[RPBE] hcp zinc: V/N = 15.8 Å³/atom; vs lab value: volume = 15.21 Å³/atom (diffraction)
[DFT (PBE)] (110) K6Cl5Br surface (P2/m), 11.8-Å-thick slab: E_vac − E_VBM = 5.29 eV
[rVV10] monoclinic hafnium oxide, neutral O vacancy (VO) (3-fold site), in the hafnium-rich limit, using a cell of 24 atoms (remark: doubtful: it includes the strain energy of another functional's geometry): energy of formation = 1.14 eV
[PBE+rVV10L] WSeTe (P6_3mc), two-dimensional crystal, thickness 1 layer (remark: doubtful): E_vac − E_VBM = 5.31 eV
[DFT (PBE)] (010) ordered Hf0.5Ti0.5S2 surface (Pc), 6.0-Å-thick slab: computed E_gap = 0.00 eV
[DFT-LDA] TiSiO4 (Cmmm), (100) surface, 6.2 Å film: E_vac − E_VBM = 8.14 eV
[DFT (PBEsol)] WMo5 (P2/m), (100) surface, 10.8 Å film: mean nearest-neighbour distance = 2.574 Å, separation of the film's two opposite outermost atomic planes = 9.439 Å, min. internuclear distance = 2.443 Å
[DFT (PBEsol)] GaSrSiH (P3m1) (remark: doubtful: it includes the strain energy of another functional's geometry): formation energy from the elements = -0.46 eV per atom
[DFT (PBE)] RhCo2 (Immm): wavenumber of the lowest-lying optical phonon at the Brillouin zone centre (negative if imaginary) = 157.5 cm-1
[MACE-MPA-0+D3(BJ) (machine-learned potential)] SnPdZr (F-43m), neutral native Pd interstitial (Pd_i), 24-atom simulation cell, with respect to the elemental phases: energy of formation = -0.30 eV
[DFT-LDA] (100) ferrous chloride surface (P4_2/mnm), 5.9-Å-thick slab (remark: not the ground state): magnetic moment = 1.33 μB per atom
[RPBE] (001) cotunnite-type strontium hydride surface (Pnma), 7.2-Å-thick slab: E_vac − E_CBM = 1.33 eV